Calculated properties

Task: estimate the WC result for Zn2AsI (R3m, #160).
Answer: lowest optical phonon at the zone centre (negative if imaginary) 42.48 cm⁻¹

Q: What does LDA give for TiV2 (Fd-3m, #227)?
A: The lowest optical phonon at the zone centre (negative if imaginary) is -108.8 cm⁻¹.

Q: What does PBEsol give for AlBN2 (P-4m2, #115)?
A: The lowest optical phonon at the zone centre (negative if imaginary) is 423.5 cm⁻¹ and the mean electronic relative permittivity is 4.859.

Q: What does PBE give for MgO (magnesia) (+1.2% biaxial strain in the (001) plane)?
A: The lowest optical phonon at the zone centre (negative if imaginary) is 335.2 cm⁻¹, the mean electronic relative permittivity is 3.186, the long-wavelength refractive index (mean over directions) is 1.785 and the birefringence (extraordinary less ordinary index) is -0.014.
Experimentally, unstrained MgO (Fm-3m) has a refractive index of 1.736 (mean index). Experimentally, unstrained MgO (rocksalt, Fm-3m) has an electronic permittivity of 2.95 (single crystal, 295 K, infrared reflectance).

Task: estimate the PET-OMat-S (machine-learned potential) result for ordered Ge0.25Si0.75O2 (Immm, #71).
Answer: lowest optical phonon at the zone centre (negative if imaginary) 183.2 cm⁻¹

Q: What does r²SCAN give for cuprite-type argentous oxide?
A: The lowest optical phonon at the zone centre (negative if imaginary) is 45.38 cm⁻¹.

Task: estimate the PET-OMat-S (machine-learned potential) result for Fe6MnPt (P4/mmm).
Answer: lowest optical phonon at the zone centre (negative if imaginary) 119.0 cm⁻¹

Task: estimate the SevenNet-l3i5 (machine-learned potential) result for Co9Pt2Pd (P4/mmm, #123).
Answer: lowest optical phonon at the zone centre (negative if imaginary) -72.85 cm⁻¹

Task: estimate the MACE-MPA-0 (machine-learned potential) result for Li4SiCO6 (C2, #5).
Answer: lowest optical phonon at the zone centre (negative if imaginary) -146.7 cm⁻¹

Q: What does MACE-MPA-0 (machine-learned potential) give for Nb3Mo3CN5 (P3m1, #156) (remark: doubtful: it relaxed to a cell whose proportions differ from the given one's by over 8%)?
A: The lowest optical phonon at the zone centre (negative if imaginary) is -128.4 cm⁻¹.

Task: estimate the MACE-MPA-0+D3(BJ) (machine-learned potential) result for B6As5N (P31m, #157).
Answer: lowest optical phonon at the zone centre (negative if imaginary) 147.5 cm⁻¹

Task: estimate the PET-OMAD-S (machine-learned potential) result for PtH4 (I41md) (+2% biaxial strain in the (001) plane).
Answer: lowest optical phonon at the zone centre (negative if imaginary) -79.31 cm⁻¹